With PET-MAD-S 1.6 (machine-learned potential), we obtain for TiNb4 [I4/m] an incompressibility of 120 GPa.

With GAM, we obtain for PdCo₂Ge₂ [P4/mbm] a formation enthalpy of -0.3 eV per atom.

Calculations on Nb₆NiPt [Pm-3] with DFT-LDA yield a mean atomic volume of 16 Å^3/atom.

In the lab, Li3Tl (Fm-3m) shows a volume of 18.55 Å³/atom (diffraction). Calculations on Li3Tl [Fm-3m] with WC yield a mean atomic volume of 18 Å^3/atom.

Calculations on C₄H₈N₁₀O₈ [P-1] (1.5 GPa) with r2SCAN+rVV10 (remark: doubtful) yield a direction-averaged hole mass mh (harmonic mean) of 4.442 m0.

Calculations on ScHfCoZn [P4mm] (spins alternating (001) planes) with DFT (PBEsol) yield a density of states within about 0.4 eV of the Fermi energy of 0.771 states/eV per atom and a ΔE vs. the FM-initialized calculation of 1.71 meV per Co atom.

Calculations on Zn2Sn2HgTe5 [P1] with DFT (PBEsol) yield a calculated density of 6.711 g/cc, an avg. NN distance rNN of 2.719 angstrom, an a of 6.611 angstrom, a cell parameter along the b axis of 7.043 angstrom, a cell length c of 7.542 angstrom and a mean distance between the zinc site and the 6 closest atoms of 3.102 angstrom.

Calculations on BaP₂O₄H₄ [Ccce] (-0.5% axial strain in the [001] direction) with GW (G₀W₀@PBEsol) yield a calculated Eg (direct) of 7.713 eV.

With HSE06 hybrid DFT, we obtain for Cu2Ni [P-3m1] (remark: doubtful: it includes the strain energy of another functional's geometry) a formation enthalpy of 0.1 eV per atom.

With r2SCAN meta-GGA, we obtain for Ag4HgGe2Te7 [Cc] a mean atomic volume of 32 Å^3/atom.

With WC, we obtain for Sc₄Ti₂N [I4/mmm] a net spin moment of 0.6 μB per atom.

Calculations on Au₂CdSiS₄ [Pmn2₁] with PET-OMat-S (machine-learned potential) yield a min. optical phonon freq. at Γ (imag. as negative) of 26.77 cm-1.

With DFT-LDA, we obtain for Be₂Zn₃SSe₄ [I-4m2] an electron effective mass m* of 0.16 m0.

With DFT (PBEsol), we obtain for Cs3Na6SbAs2O12 [I222] (+1.5% shear strain between [010] and [001]) a calculated bandgap energy of 2.9 eV.

Calculations on MnNi [Cmmm] with LDA+SOC (remark: doubtful) yield a net spin moment of 0.7 μB per atom.

Calculations on IrAl5 [P4/mmm] with r2SCAN meta-GGA yield a mean atomic volume of 15 Å^3/atom.

With HSE06 hybrid DFT, we obtain for Ag₅SbO₄Se [P4/nmm] a calculated Eg (direct) of 1.174 eV.

Calculations on Ag₂Sb₂MnSe₆ [C2/c] with r2SCAN meta-GGA yield a density of states within about 0.4 eV of the Fermi energy of 0.380 states/eV per atom, a spin polarization near EF of 35.67 %, a highest spin moment of any atom of 4.141 Bohr magnetons and a ΔE vs. C2/m order of 5.907 meV atom⁻¹.

Calculations on Nb2GeSe2 [R-3m] (-1.2% uniaxial strain along [1-100]) with rev-vdW-DF2 yield a density of states within about 0.2 eV of the Fermi energy of 0.586 states/eV per atom, an E_strain of 0.883 meV atom⁻¹ and an applied uniaxial stress (σ > 0 for tension) of -1.098 GPa.

Calculations on Cs₄MgCdSn₂ [C2/m] (ordering with C2/m symmetry, 33% of pairs unlike) with DFT (PBEsol) yield an energy per atom referenced to the C2/m-ordered phase with 100% unlike pairs of 0.953 meV atom⁻¹.

With LAK, we obtain for Al3B4N7 [R3m] (+1% uniaxial strain along [11-20], other dimensions held) a calculated bandgap energy of 4.1 eV.

Calculations on PbNb₂O₂F₈ [P-1] with HSE06 hybrid DFT yield a calculated bandgap energy of 5.5 eV.

Calculations on TaAlGe [I4mm] with PBEsol+SOC yield a calculated bandgap energy of 0.0 eV.

With PET-OMAD-S+D3(BJ) (machine-learned potential), we obtain for GeIBr₂ [C2/m] a mean atomic volume of 34 Å^3/atom.